DFT results

crystal, symmetry, case, lab value, theory, remark, result
trigonal CdCu2O3, "P3m1, trigonal", "+1.6% biaxial strain in the (0001) plane, other dimensions held", -, DFT (PBEsol), -, "average DOS within approximately ±0.4 eV of the Fermi level 0.792 states/eV per atom; near-EF spin polarization -12.48 %; highest spin moment of any atom 0.268 Bohr magnetons; E_strain 4.833 meV atom⁻¹; average in-plane normal stress (+ tensile, − compressive) 4.043 GPa"
CrHf4NbN6, P-3m1, -, -, DFT (PBEsol), -, average DOS within approximately ±0.4 eV of the Fermi level 0.314 states/eV per atom; near-EF spin polarization -9.42 %; highest spin moment of any atom 1.815 Bohr magnetons
Hf2Al3C4, P63/mmc, +5.4% shear strain between [0001] and [1-100], -, r2SCAN meta-GGA, -, average DOS within approximately ±0.4 eV of the Fermi level 0.096 states/eV per atom; E_strain 19.21 meV atom⁻¹; σ_shear 9.765 GPa
orthorhombic nickel tungstate, "Cmmm, orthorhombic", spins ferromagnetic, "NiWO4 (P2/c): ordered moment 2.25 μB (for Ni, by neutron diffraction, on a single crystal)", rev-vdW-DF2, -, average DOS within approximately ±0.4 eV of the Fermi level 0.313 states/eV per atom; near-EF spin polarization 5.42 %; highest spin moment of any atom 1.176 Bohr magnetons
HgAgBrI, P3m1, at 6 GPa, -, PBE+D3(BJ), doubtful, average DOS within approximately ±0.4 eV of the Fermi level 0.535 states/eV per atom
tetragonal W2MoO9, "P4/mmm, tetragonal", -, -, DFT (PBE), -, average DOS within approximately ±0.4 eV of the Fermi level 0.120 states/eV per atom
hexagonal LiHgC12, "P6/mmm, hexagonal", on the lattice of LiZnC12, -, GFN1-xTB (tight binding), -, average DOS within approximately ±0.4 eV of the Fermi level 0.104 states/eV per atom
cubic diniobium carbide, "Fd-3m, cubic", -, -, DFT (PBEsol), "doubtful: the average over energy may be far from the value at the Fermi level itself, and can even change the other way", average DOS within approximately ±0.4 eV of the Fermi level 0.744 states/eV per atom
PbTaCSn, P3m1, -, -, DFT-LDA, -, average DOS within approximately ±0.4 eV of the Fermi level 0.573 states/eV per atom
HfZr6CN6, Cm, +1.5% biaxial strain in the (100) plane, -, DFT-LDA, -, "average DOS within approximately ±0.4 eV of the Fermi level 0.307 states/eV per atom; E_strain 9.278 meV atom⁻¹; average in-plane normal stress (+ tensile, − compressive) 8.524 GPa"
trigonal Ag6TeSe5, "P3m1, trigonal", -, -, r2SCAN meta-GGA, -, average DOS within approximately ±0.4 eV of the Fermi level 0.332 states/eV per atom
orthorhombic NbTiGe2, "Pmmm, orthorhombic", on the lattice of HfTiGe2, -, r²SCAN+rVV10, -, average DOS within approximately ±0.4 eV of the Fermi level 0.571 states/eV per atom
Mo3ReS8, Imm2, -0.5% biaxial strain in the (010) plane, -, GFN1-xTB (tight binding), doubtful: it relaxed to a cell whose proportions differ from the given one's by over 8%, "average DOS within approximately ±0.4 eV of the Fermi level 0.229 states/eV per atom; E_strain 0.533 meV atom⁻¹; average in-plane normal stress (+ tensile, − compressive) -0.908 GPa"
cubic Hf3P4, "I-43d, cubic", -, -, r2SCAN meta-GGA, -, average DOS within approximately ±0.4 eV of the Fermi level 0.136 states/eV per atom
rhombohedral Hf3Ti4N7, "R-3m, rhombohedral", at 4 GPa, -, AM05, -, average DOS within approximately ±0.4 eV of the Fermi level 0.366 states/eV per atom
HfTi5N6, P-1, "+2.4% biaxial strain in the (100) plane, other dimensions held", -, DFT (PBE), doubtful: it relaxed to a cell whose proportions differ from the given one's by over 8%, "average DOS within approximately ±0.4 eV of the Fermi level 0.430 states/eV per atom; E_strain 22.01 meV atom⁻¹; average in-plane normal stress (+ tensile, − compressive) 13.63 GPa"
MnPBr, Pca21, spins ferromagnetic, -, DFT (PBE), -, average DOS within approximately ±0.4 eV of the Fermi level 0.601 states/eV per atom; near-EF spin polarization -73.21 %; highest spin moment of any atom 1.173 Bohr magnetons
monoclinic MoV3O8, "Cm, monoclinic", at 6 GPa, -, vdW-DF-C09, -, average DOS within approximately ±0.4 eV of the Fermi level 0.409 states/eV per atom
trigonal Ta4CN, "P312, trigonal", -, -, DFT (PBEsol), -, average DOS within approximately ±0.4 eV of the Fermi level 0.324 states/eV per atom
pyrite-type osmium diselenide, -, -2.4% biaxial strain in the (001) plane, -, DFT (PBE), -, average DOS within approximately ±0.4 eV of the Fermi level 0.079 states/eV per atom
pyrite-type gold diantimonide, -, -, -, WC, -, average DOS within approximately ±0.4 eV of the Fermi level 0.400 states/eV per atom
trigonal GaB5P3As3, "P3m1, trigonal", "+1.5% uniaxial strain along [0001], other dimensions held", -, DFT (PBEsol), -, average DOS within approximately ±0.4 eV of the Fermi level 0.186 states/eV per atom
hexagonal Mg2Ni, P6222, "-3% uniaxial strain along [0001], other dimensions held", -, PW91, -, average DOS within approximately ±0.4 eV of the Fermi level 0.433 states/eV per atom
orthorhombic Sr2Pt5Zn5, "Amm2, orthorhombic", -, -, DFT (PBEsol), -, average DOS within approximately ±0.4 eV of the Fermi level 0.383 states/eV per atom